DFT results

| formula | space group | case | functional | remark | result | observed |
|---|---|---|---|---|---|---|
| In3Te2S | P-3m1 | - | SevenNet-l3i5 (machine-learned potential) | - | shear modulus (Hill average) 15.92 GPa; Young's modulus (Hill average) 42.56 GPa; elastic constant C11 63.74 GPa; elastic constant C12 33.34 GPa; elastic constant C13 34.60 GPa; elastic constant C33 58.36 GPa | - |
| CuAu-ordered GaSb0.5As0.5 | - | +2.25% (100) biaxial strain | DFT-r2SCAN | - | lowest optical phonon at the zone centre (negative if imaginary) 69.97 cm⁻¹ | - |
| CuAu-ordered Al0.5Ga0.5As | - | - | DFT-PBE | - | volume 23.7 Å³ per atom | - |
| Hg2ZnSTe2 | Imm2 | - | Stillinger-Weber (force field) | - | lowest optical phonon at the zone centre (negative if imaginary) 46.53 cm⁻¹ | - |
| lutetium cadmium germanide LuCdGe | #186 | - | AM05 | doubtful | formation energy -0.40 eV per atom | - |
| BiSbS3 | #5 | +2% (001) biaxial strain | r²SCAN+D4 | - | volume 27.2 Å³ per atom | - |
| In8N5P3 | #156 | - | rSCAN | doubtful: it includes the strain energy of another functional's geometry | formation energy -0.06 eV per atom | - |
| zinc-blende BP | #216 | - | GFN1-xTB (tight binding) | - | shear modulus (Hill average) 135.0 GPa; Young's modulus (Hill average) 317.3 GPa; elastic constant C11 304.5 GPa; elastic constant C12 92.01 GPa; elastic constant C44 158.4 GPa; Poisson's ratio (Hill average) 0.175 | shear modulus 136 GPa, Young's modulus 362 GPa (polycrystal, nanoindentation), C11 354 GPa (single crystal, picosecond interferometry at room temperature), C12 100 GPa (293 K), C44 190 GPa (single crystal, picosecond interferometry at room temperature), Poisson's ratio 0.19 |
| L12 Pt3Sn | - | - | DFT-PBEsol | - | density of states within about 0.2 eV of the Fermi level 0.306 states/eV per atom; mean Fermi velocity 3.082 10⁵ m/s; shear modulus (Hill average) 69.50 GPa; Young's modulus (Hill average) 189.6 GPa; elastic constant C11 307.7 GPa; elastic constant C12 193.7 GPa | - |
| zinc-blende Si0.5Ge0.5 | - | 6 GPa | DFT-r2SCAN | - | calculated smallest direct gap 2.747 eV | - |
| Ga4P2AsSb | #25 | - | DFT-PBEsol | - | volume 22.6 Å³ per atom | - |
| scandium indium gallium nitride ScInGaN3 | #44 | - | SCAN | - | calculated smallest direct gap 1.748 eV | - |
| ordered Sn0.3Ge0.7 | #160 | +1.5% (0001) biaxial strain | GFN1-xTB (tight binding) | - | energy relative to the unstrained cell 3.620 meV/atom; mean in-plane stress, positive in tension 1.413 GPa | - |
| RbGeBr2I | #123 | - | PET-OMAD-S (machine-learned potential) | - | shear modulus (Hill average) 12.28 GPa; Young's modulus (Hill average) 31.35 GPa; elastic constant C11 53.95 GPa; elastic constant C12 9.97 GPa; elastic constant C13 7.45 GPa; elastic constant C33 52.53 GPa | - |
| SnGe2Sb2Te6 | #160 | - | r²SCAN+rVV10 | - | lattice constant a 4.256 Å; lattice constant c 64.53 Å; density 6.266 g/cm³; mean distance to the nearest neighbour 2.942 Å | - |
| yttrium thallium phosphide Y3TlP4 | #221 | - | DFT-r2SCAN | - | Poisson's ratio (Hill average) 0.271; longitudinal speed of sound in a polycrystal 5.202 km/s; transverse speed of sound in a polycrystal 2.916 km/s; elastic Debye temperature 339.0 K | - |
| CdMg3SeTe3 | #25 | - | MACE-MPA-0 (machine-learned potential) | - | volume 33.1 Å³ per atom | - |
| khatyrkite (Al2Cu) | - | - | DFT-PBE | - | volume 14.9 Å³ per atom | volume 14.96 Å³/atom (diffraction) |
| WS2 | Pa-3 | at 0.5 GPa | GFN1-xTB (tight binding) | - | volume 17.8 Å³ per atom | WS2 (R3m) at ambient pressure: volume 17.74 Å³/atom (diffraction) |
| lutetium indium gallium oxide Lu2InGaO6 | #146 | - | SevenNet-l3i5 (machine-learned potential) | - | lowest optical phonon at the zone centre (negative if imaginary) 115.4 cm⁻¹ | - |
| nickel gallium arsenide NiGaAs | #216 | - | DFT-PBE | - | density of states within about 0.2 eV of the Fermi level 0.316 states/eV per atom; mean Fermi velocity 6.986 10⁵ m/s; shear modulus (Hill average) 30.53 GPa; Young's modulus (Hill average) 83.54 GPa; elastic constant C11 140.4 GPa; elastic constant C12 88.24 GPa | - |
| lanthanum vanadium oxide LaVO3 | #221 | 2 GPa | DFT-PBEsol | doubtful | volume 11.3 Å³ per atom | LaVO3 (Pm-3m) at ambient pressure: volume 11.96 Å³/atom (diffraction) |
| RbLiTa2O6 | Pmm2 | +2% uniaxial strain along [100] | optB88-vdW | - | calculated smallest direct gap 2.405 eV | - |
| bismuth lanthanum oxide BiLaO3 | #161 | - | LAK | doubtful: it includes the strain energy of another functional's geometry | formation energy -2.57 eV per atom | - |
| LaRu3Si2 | P6/mmm | -1% biaxial strain in the (10-10) plane | PET-OMat-S (machine-learned potential) | - | energy relative to the unstrained cell 3.290 meV/atom; mean in-plane stress, positive in tension -3.192 GPa | - |
| CuGe2ZrO5 | #156 | - | DFT (LDA) | - | volume 13.7 Å³ per atom | - |
| potassium zinc chromium oxide K2Zn2Cr2O7 | #34 | - | DFT-r2SCAN | - | largest spin moment on one atom 1.890 μB | - |
| Sc3SiVO9 | #173 | - | DFT-r2SCAN | - | calculated gap between filled and empty bands at the mesh's k-points, which can be wider than the band gap (0 if under 0.1 eV) 2.27 eV | - |
| delta2-MoN | - | - | DFT-r2SCAN | - | density of states within about 0.2 eV of the Fermi level 0.836 states/eV per atom; shear modulus (Hill average) 134.3 GPa; Young's modulus (Hill average) 358.3 GPa; elastic constant C11 584.7 GPa; elastic constant C12 249.7 GPa; elastic constant C13 242.8 GPa | MoN (P63mc): shear modulus 190 GPa (ultrasonic sound velocities) |
| barium yttrium gallium sulfide Ba2YGaS5 | #36 | -1.5% (010) biaxial strain | MACE-MPA-0+D3(BJ) (machine-learned potential) | - | energy relative to the unstrained cell 2.665 meV/atom; mean in-plane stress, positive in tension -1.046 GPa | - |
| nickel oxide NiO2 | - | atomically thin sheet, in-plane εxx = εyy = +3% | PW91 | - | ionization potential 8.08 eV | - |
| magnesium titanium oxide MgTiO3 | #12 | - | DFT-PBEsol | - | bulk modulus 157 GPa | MgTiO3 (R-3): bulk modulus 161 GPa (single crystal, high-pressure single-crystal X-ray diffraction) |